Computed values

DFT-r2SCAN gives BaMnSb2 in I4/mmm (+0.75% uniaxial strain along [110]) a cell volume per atom of 31.1 Å³/atom. In experiments on unstrained BaMnSb2 (I4/mmm), the volume is 31.22 Å³/atom (diffraction).
DFT-PBEsol predicts that BaCo2CN in Fmmm (-3% biaxial strain in the (001) plane) has a cell volume per atom of 15.9 Å³/atom.
DFT-PBEsol gives RuIrSi2 in P21, no. 4 a cell volume per atom of 13.0 Å³/atom.
DFT-PBEsol gives Sn3Ge3Se3TeS2 in Amm2, no. 38 a length of lattice vector a of 5.786 Å, a b of 5.767 Å, a cell length c of 17.30 Å, a crystal density of 5.768 g/cm^3, a mean distance to the closest neighbouring atom of 2.706 Å and a minimum first-shell coordination distance d_min of Sn of 2.643 Å.
RPBE gives K3Mo2O7I in P63/mmc, no. 194 a reciprocal of the direction-averaged inverse hole effective mass of 5.997 m0.
DFT-PBE gives Ca2NdIn in Fm-3m, no. 225 a cell volume per atom of 32.6 Å³/atom.
B3LYP predicts that SnPbSSe in P3m1 (remark: doubtful: the step to a band edge, which was taken from another method's bands, may not hold here) has a calculated bandgap of 0.53 eV.
GFN1-xTB (tight binding) gives ordered MoS0.75SeTe0.25 in Pm, no. 6 (uniaxial strain ε = +1% along [010]) (remark: doubtful: it relaxed to a cell whose proportions differ from the given one's by over 8%) a cell volume per atom of 19.3 Å³/atom.
DFT-PBEsol predicts that L12 Pd3Fe in Pm-3m, no. 221 has a mean density of states in a window of roughly ±0.2 eV centred on E_F of 0.839 states/eV per atom, an average v_F of 2.848 10⁵ m/s, a spin polarisation near the Fermi level of -48.07 % and a largest atomic spin magnetic moment of 3.339 Bohr magnetons. Measurements on it find an ordered moment of 2.73 μB (ordered AuCu3 type, for Fe).
DFT-PBE gives ordered Ga0.5Al0.5 in R-3m, no. 166 (remark: doubtful) a cell length c of 13.98 Å.
PBE+U gives Be3ZnO4 in Amm2, no. 38 a reciprocal of the direction-averaged inverse hole effective mass of 1.329 m0.
DFT-PBE gives TlTaO4 in Cmc21 (+0.8% biaxial strain in the (001) plane) a cell volume per atom of 14.5 Å³/atom.
optB88-vdW predicts that orthorhombic SnSe in Pnma, no. 62 (+1.5% strain along [100], no Poisson relaxation) (remark: doubtful: the k-points may have missed a band edge, or a crossing of bands) has a CBM effective mass of 0.23 m0.
DFT-r2SCAN gives MgCuP in Pnma, no. 62 a longest P–neighbour distance in the first coordination sphere of 2.751 Å.
DFT-PBE predicts that a 2D form of GaSe (uniaxial Δa/a_0 = +0.5%, with a the shortest lattice vector) has an ionization potential of 5.80 eV.
AM05 gives VW7N8 in P3m1, no. 156 (uniaxial strain ε = +1.5% along [0001]) a mean density of states in a window of roughly ±0.4 eV centred on E_F of 0.437 states/eV per atom.
DFT-PBE gives MnZnTi2O6 in R3, no. 146 a cell volume per atom of 10.8 Å³/atom.
DFT-PBE predicts that ZrTa2Si2Ge in Cmmm, no. 65 (under an applied pressure of 15 GPa) has a cell volume per atom of 15.6 Å³/atom.
PET-OMat-S (machine-learned potential) predicts that MgSn2SSe2 in P-3m1, no. 164 has an elastic stiffness coefficient c44 of 35.76 GPa, a Poisson's ratio from the Hill-averaged bulk and shear moduli of 0.300, a longitudinal acoustic velocity (polycrystalline average) of 4.223 km/s, a v_t (polycrystal) of 2.256 km/s and a Θ_D (elastic) of 257.5 K.
DFT-PBE gives NaYF4 in R-3m, no. 166 a CBM effective mass of 0.57 m0.
SCAN gives ordered Sn0.5Si0.5O2 in Ima2, no. 46 (remark: doubtful) a reciprocal of the direction-averaged inverse hole effective mass of 1.788 m0.
optB88-vdW gives ordered Sn0.5Si0.5SSe in C2, no. 5 (+3% biaxial strain parallel to (001)) a calculated bandgap of 1.62 eV.
DFT-PBE predicts that ScInGa2S6 in P-3m1, no. 164 has a frequency of the lowest Γ-point optical mode (negative values denote imaginary frequencies) of -84.14 cm^-1.
DFT-PBEsol gives β-NiZn in Pm-3m, no. 221 a crystal density of 9.005 g/cm^3, a mean distance to the closest neighbouring atom of 2.459 Å, a length of lattice vector a of 2.839 Å and an average Ni-site bond length (8 nearest neighbors) of 2.459 Å. Experiment gives it a = 2.908 Å (β, B2).